Computed values

hexagonal CuAl$_6$Si$_2$ [No. 189]
functional: rSCAN
density of electronic states g(E) within roughly 0.2 eV on either side of the Fermi level: 0.348 states/eV per atom

tetragonal Si$_3$CGe$_2$ [No. 119]
functional: r²SCAN
calculated band-gap energy: 0.00 eV

Ga3AlSbAs3 [Pmm2]
functional: PET-OMAD-S (machine-learned potential)
Hill shear modulus: 34.94 GPa
E$_{VRH}$: 87.65 GPa
VRH Poisson's ratio: 0.254
calculated Vickers hardness (empirical relation): 5.276 GPa
isotropic aggregate V$_P$: 4.604 km s⁻¹
aggregate shear-wave velocity V$_S$: 2.643 km s⁻¹

hexagonal Li$_3$Lu$_3$Zn$_2$Ag [No. 189]
functional: r²SCAN+SOC
density of electronic states g(E) within roughly 0.4 eV on either side of the Fermi level: 0.734 states/eV per atom
mixing energy relative to LiLuZn and LiLuAg in the P$\bar{6}$2m structure: -2.948 meV/atom

GeTiO4 [Cmmm], on the lattice of GeSiO4
functional: HSEsol
calculated direct band gap: 3.139 eV

rhombohedral Lu$_2$AsTe [No. 166]
functional: PET-MAD-S 1.6 (machine-learned potential)
volume: 24.8 Å³ per atom

Sr2TeBr2 [R-3m], +2.25% uniaxial strain along [0001]
functional: HSE06+D3
strain averaged over the two transverse directions: -0.282 %

MnP-type NiSi, under uniaxial strain of +1.5% in the [010] direction
functional: SOGGA
volume: 11.7 Å³ per atom
experiment: unstrained NiSi (Pnma): volume = 12.15 Å³/atom (diffraction)

cubic BaSrCrTaO$_6$ [No. 216], at 6 GPa
functional: PBEsol+U
remark: not the ground state
magnetic moment: 0.30 μ_B/atom

tetragonal In$_2$GaAlSb$_4$ [No. 115]
functional: mBJ
calculated direct band gap: 0.719 eV

Sc2NbZn [P4/mmm], -3.6% biaxial strain in the (100) plane, other dimensions held
functional: r²SCAN
mean NN distance: 2.857 Å
smallest first-neighbour distance of scandium: 2.810 Å
d$_{max}$ from Sc to its first coordination shell: 3.126 Å

K2AgOBr [#123], in the K2NaOBr lattice
functional: GGA-PBEsol
mean NN distance: 2.636 Å
avg. NN distance at the Ag site (2 neighbors): 2.228 Å

hexagonal ScCuIn [No. 194]
functional: AM05
density of electronic states g(E) within roughly 0.2 eV on either side of the Fermi level: 0.727 states/eV per atom

tetragonal GaP [No. 136]
functional: HSE06
calculated band-gap energy: 1.87 eV
experiment: GaP (phase not stated): band gap = 2.26 eV (indirect, approximate)

tetragonal Ca$_8$CdPd$_3$ [No. 89]
functional: MACE-MPA-0 (machine-learned potential)
bulk modulus B: 31 GPa

Be2ZnSSe2 [Cmc21]
functional: TPSS
remark: doubtful: it includes the strain energy of another functional's geometry
ΔE$_f$: -0.84 eV/atom

rhombohedral Mg$_2$HgZn$_2$O$_5$ [No. 160], at 3 GPa
functional: CHGNet 0.3.0+D3(BJ) (machine-learned potential)
volume: 12.8 Å³ per atom

tetragonal V$_2$Te [No. 139]
functional: PET-OMat-S (machine-learned potential)
ΔE$_f$: 0.10 eV/atom

rhombohedral CrSnS$_2$ [No. 166]
functional: r²SCAN
remark: not the ground state
ΔE$_f$: -0.75 eV/atom

monoclinic Mg$_3$ZnO$_4$ [No. 12]
functional: LDA
volume: 9.2 Å³ per atom

TlPbFCl2 [P21/m]
functional: rev-vdW-DF2
ΔE$_f$: -1.56 eV/atom

triclinic CaAuF$_5$ [No. 2], under biaxial strain of +1% in the (001) plane
functional: r²SCAN
lattice strain Δd/d$_0$ of the (001) planes: -0.745 %

monoclinic Mg$_2$HgSeTe$_2$ [No. 8]
functional: HSE06
volume: 31.7 Å³ per atom

cubic ZnSn$_2$ [No. 225]
functional: GGA-PBEsol
ΔE$_f$: 0.05 eV/atom